DFT results

We ran PET-MAD-S 1.6 (machine-learned potential) on the (11-20) face of C40 tantalum disilicide (No. 181) (5.6 Å film) and found that its specific surface energy is 2.4 J/m².

When a Ga<sub>Bi</sub> center in BiTaO<sub>4</sub> (bismuth orthotantalate) (No. 30) (1 in 4) is calculated with HISS, the theoretical largest gap near E<sub>F</sub> is 4.926 eV and the theoretical HOMO-LUMO energy gap ΔE<sub>HL</sub> is 4.926 eV. As measured, undoped BiTaO4 (P-1) has a band gap of 3.06 eV (powder, UV-vis diffuse reflectance).

When a Bi<sub>As</sub> center (site 4 of 5) in Ga<sub>7</sub>AlP<sub>3</sub>As<sub>5</sub> (No. 8) (1 in 10) is calculated with MACE-MPA-0 (machine-learned potential), the energy of substitution is 1.4 eV.

When the (001) face of V<sub>3</sub>Zn<sub>2</sub>N (No. 213) (9.7 Å film) is calculated with PBEsol, the work function is 4.1 eV.

We ran vdW-DF-C09 on an Ag<sub>Sn</sub> center in IrSn<sub>2</sub> (No. 225) (1 in 16) and found that its average DOS within approximately ±0.4 eV of the Fermi level is 0.482 states/eV per atom.

When Ti<sub>2</sub>TaNb<sub>8</sub> (No. 12) is calculated with LDA, the average DOS within approximately ±0.4 eV of the Fermi level is 1.491 states/eV per atom.

When InAlGa2SbAs3 (Pmm2) is calculated with PBEsol0, the theoretical bandgap is 1.3 eV.

We ran PET-OMat-S (machine-learned potential) on a Na<sub>La</sub> center in fergusonite lanthanum orthoniobate (1 in 4) (remark: doubtful) and found that its energy of substitution is 9.2 eV.

We ran PBEsol+D3(BJ) on a neutral I vacancy in SrCaNI (P63mc) (32-atom cell) (remark: doubtful: the moment doesn't fit the electron count, so bands are partly filled on this k-mesh) and found that its net magnetic moment of the simulation cell (spin only) is 0.778 μB and its largest on-site spin moment is 0.011 μB.

When CaZn<sub>2</sub>AlSi (No. 44) is calculated with PBEsol, the atomic volume is 18 Å3/atom.

We ran HSE06 on an Al<sub>Nb</sub> center in rock-salt niobium(IV) carbide (No. 225) (1 in 27) (remark: doubtful) and found that its energy of substitution is 1.7 eV.

We ran HSEsol on the (110) face of B<sub>2</sub>CS (No. 122) (8.8 Å film) and found that its EA is 4.0 eV.

When an Al<sub>Si</sub> center in YRh<sub>4</sub>Si<sub>2</sub> (No. 136) (1 in 8) is calculated with HISS, the average DOS within approximately ±0.4 eV of the Fermi level is 0.399 states/eV per atom.

When a sheet of Si<sub>2</sub>Te<sub>3</sub> (disilicon tritelluride) (No. 162) (3 layers) is calculated with MS-PBEl, the work function is 4.5 eV.

We ran LDA on the (110) face of VWGeSi<sub>3</sub> (No. 99) (4.5 Å film) and found that its work function is 4.7 eV.

When Y<sub>2</sub>AuSi<sub>2</sub> (No. 127) is calculated with PBEsol, the atomic volume is 20 Å3/atom.

When PtPd<sub>2</sub>Ni<sub>4</sub> (No. 160) is calculated with EAM (force field), the C<sub>44</sub> is 48.46 GPa, the polycrystalline Poisson's ratio ν (Hill average) is 0.351, the v<sub>L</sub> (polycrystal) is 4.419 km s⁻¹, the polycrystalline transverse sound velocity is 2.119 km s⁻¹ and the θ<sub>D</sub> from elastic constants is 303.9 K.

We ran r2SCAN on the (110) face of Zr<sub>2</sub>AuAg (No. 123) (4.3 Å film) and found that its specific surface energy is 1.5 J/m².

We ran LDA on Co2Cu2Al (I4/mmm) and found that its average DOS within approximately ±0.2 eV of the Fermi level is 1.070 states/eV per atom, its spin polarisation near the Fermi level is -53.46 %, its Voigt–Reuss–Hill shear modulus is 72.56 GPa, its E<sub>VRH</sub> is 194.9 GPa, its C<sub>11</sub> is 257.1 GPa and its C<sub>12</sub> is 170.2 GPa.

We ran HSE06 on Y5SnS4 (I4/m) and found that its theoretical bandgap is 0.0 eV.

We ran PBEsol on Ti<sub>4</sub>Fe<sub>2</sub>PdPtSb<sub>4</sub> (No. 82) (remark: doubtful) and found that its hole effective mass m<sub>h</sub>* harmonically averaged over directions is 0.714 m₀.

We ran HSE06 on an As<sub>Se</sub> center in MgCd<sub>2</sub>SSe<sub>2</sub> (No. 44) (1 in 10) and found that its unit-cell edge length a is 4.160 Å, its b-axis lattice constant is 12.78 Å, its lattice parameter c is 6.055 Å, its doped-site bond distance d<sub>avg</sub>, averaged over the 4 nearest neighbours is 2.639 Å and its change in average atomic volume is 0.111 %.

When FePd<sub>2</sub>Ni<sub>5</sub> (No. 55) is calculated with PBEsol+DMFT, the highest long-lived on-site d-electron moment in the paramagnetic (PM) phase is 2.769 μB and the maximum short-time (τ = 0) d-shell moment is 2.922 μB.

We ran LDA on an As<sub>O</sub> center (site 7 of 7) in Zn<sub>3</sub>Mo<sub>2</sub>O<sub>9</sub> (No. 11) (1 in 18) and found that its net magnetic moment of the simulation cell (spin only) is 1 μB and its largest on-site spin moment is 0.658 μB.